{"compound": "RuNiAgAl2", "space_group": "I4mm", "system": "Cd at the Ag position, 1 out of 5", "method": "PBEsol", "N(E) within ~0.4 eV of EF [states/eV per atom]": 0.387}
{"compound": "WSSe", "space_group": "R3m", "system": "sheet, 3 layers", "method": "SCAN", "remark": "doubtful", "E_vac − E_CBM [eV]": 5.3}
{"compound": "B19 TiPt(100) slab", "system": "9.1 Å thick", "method": "PBEsol", "remark": "doubtful: the cells may differ in a second way, such as a distortion that only some of them made, so their differences needn't come from the stated change", "surface energy γ [J m⁻²]": 2.1}
{"compound": "gamma-GaSe", "space_group": "R3m", "system": "2D sheet, layer count 2", "method": "r²SCAN", "E_vac − E_CBM [eV]": 3.8, "expt.": "GaSe (phase not stated): electron affinity 3.35 eV"}
{"compound": "Be2BiI", "space_group": "P3m1", "system": "(11-20) surface, 6.2 Å film", "method": "PBE", "remark": "doubtful: the cells may differ in a second way, such as a distortion that only some of them made, so their differences needn't come from the stated change", "calculated band gap [eV]": 0.2}
{"compound": "SnGeSTe", "space_group": "R3m", "system": "(11-20) surface, 6.2 Å film", "method": "HSE06@PBE", "ionization potential (IP) [eV]": 4.7}
{"compound": "Ga2TeSe", "space_group": "P3m1", "method": "PET-OMat-S+D3(BJ) (machine-learned potential)", "formation energy per atom [eV per atom]": -0.4}
{"compound": "In3GaSe3S", "space_group": "Pm", "method": "PET-OMat-S+D3(BJ) (machine-learned potential)", "B0 [GPa]": 27}
{"compound": "ε-InSe", "system": "2D sheet, layer count 3", "method": "PBE+D3(BJ)", "E_vac − E_CBM [eV]": 4.7, "expt.": "InSe (layered, R3m): electron affinity 4.45 eV (few layers)"}
{"compound": "BaSrTi2O6", "space_group": "P4mm", "system": "neutral Ti vacancy (site 1 of 2), 30-atom cell", "method": "PBEsol", "calculated largest eigenvalue gap in the neighborhood of the Fermi level [eV]": 1.705, "calculated gap between the highest occupied and lowest unoccupied levels [eV]": 0.000, "expt.": "Ba0.5Sr0.5TiO3 (alloy, Pm-3m): optical gap 3.05 eV (film, spin-coated at 5500 rpm on Si(100), annealed 850 C, reflectance Tauc plot)"}
{"compound": "Hf2ZrS6", "space_group": "C2/m", "system": "2D sheet, layer count 2", "method": "PBE+D3(BJ)", "cleavage energy [J m⁻²]": 0.4}
{"compound": "MgZn2S3", "system": "slab cut parallel to the (010) plane, approximately 12 Å thick, {110} in cubic notation", "method": "LDA", "E_vac − E_CBM [eV]": 3.6}
{"compound": "orthorhombic WP(001) slab", "system": "6.2 Å thick", "method": "PBEsol", "surface energy γ [J m⁻²]": 2.5}
{"compound": "NaMnSb(100) slab", "space_group": "P4/nmm", "system": "10.8 Å thick", "method": "LDA", "remark": "not the ground state", "WF [eV]": 3.4}
{"compound": "ScZnInO4", "space_group": "R3m", "method": "SevenNet-l3i5+D3(BJ) (machine-learned potential)", "lowest ω_opt(Γ) (< 0 if imaginary) [cm^-1]": 77.51}
{"compound": "Na5Cl3Br2", "space_group": "C2/m", "method": "MACE-MPA-0+D3(BJ) (machine-learned potential)", "volume per atom [Å³/atom]": 23}
{"compound": "BiSeBr", "space_group": "Pnma", "method": "PET-OMAD-S (machine-learned potential)", "volume per atom [Å³/atom]": 30}
{"compound": "Cu2HfP2", "space_group": "P-3m1", "system": "(0001) surface, 18.2 Å film", "method": "RPBE", "calculated band gap [eV]": 0.0}
{"compound": "rutile VO2(100) slab", "space_group": "P4_2/mnm", "system": "11.4 Å thick", "method": "LDA", "remark": "doubtful", "WF [eV]": 6.1, "expt.": "VO2 (P21/c): work function 4.81 eV"}
{"compound": "HfMoN2O2(001) slab", "space_group": "C2/m", "system": "13.0 Å thick", "method": "WC", "ionization potential (IP) [eV]": 7.0}
{"compound": "TiCrC2(11-20) slab", "space_group": "R-3m", "system": "5.9 Å thick", "method": "PBEsol", "remark": "doubtful", "surface energy γ [J m⁻²]": 3.1}
{"compound": "ZrSSe", "space_group": "Imma", "method": "PBEsol", "calculated band gap [eV]": 0.0, "expt.": "ZrSSe (P-3m1): band gap 1.46 eV (single crystal, n-type, approximate)"}
{"compound": "PdNiGe2(010) slab", "space_group": "Pmc2_1", "system": "5.9 Å thick", "method": "PBE", "calculated band gap [eV]": 0.0}
{"compound": "TaW3S6Te2", "space_group": "P3m1", "system": "Sb at the Te position (next to 3 W), 12.5% Sb doping", "method": "rev-vdW-DF2", "remark": "doubtful", "N(E) within ~0.4 eV of EF [states/eV per atom]": 0.337}
{"compound": "MnP-type PdGe", "method": "PBE", "remark": "doubtful: it includes the strain energy of another functional's geometry", "formation energy per atom [eV per atom]": -0.4}
{"compound": "cubic GaAs", "method": "HSE03", "calculated band gap [eV]": 1.1, "expt.": "band gap 1.42 eV (cubic, direct)"}
{"compound": "LaLu5Sc2O12", "space_group": "Cm", "method": "PBE", "remark": "doubtful", "average electron effective mass [mₑ]": 0.52}
{"compound": "ReTe2", "space_group": "Pa-3", "method": "PBEsol", "remark": "doubtful", "formation energy per atom [eV per atom]": 0.3}
{"compound": "Nb(110) slab", "space_group": "Im-3m", "system": "14.0 Å thick", "method": "PBEsol", "remark": "doubtful: it includes the strain energy of another functional's geometry", "surface energy γ [J m⁻²]": 2.3, "expt.": "Nb (Im-3m): mean surface energy 2.1 J/m² (high temperature, near melting point)"}
{"compound": "Zr3O", "space_group": "P6_322", "system": "S at the O position, 1 out of 6", "method": "PBEsol", "N(E) within ~0.4 eV of EF [states/eV per atom]": 0.693}
{"compound": "TiAl3O6", "space_group": "R3", "method": "WC", "N(E) within ~0.4 eV of EF [states/eV per atom]": 0.337, "spin polarisation near the Fermi level [%]": 98.48, "maximum local spin moment [Bohr magnetons]": 0.771}
{"compound": "Hg3BiSbS2Cl8", "space_group": "Cm", "method": "r2SCAN+D3(BJ)", "mean interatomic distance between bismuth and its 7 nearest neighbouring atoms [angstrom]": 2.821, "mean interatomic distance between antimony and its 7 nearest neighbouring atoms [angstrom]": 2.815}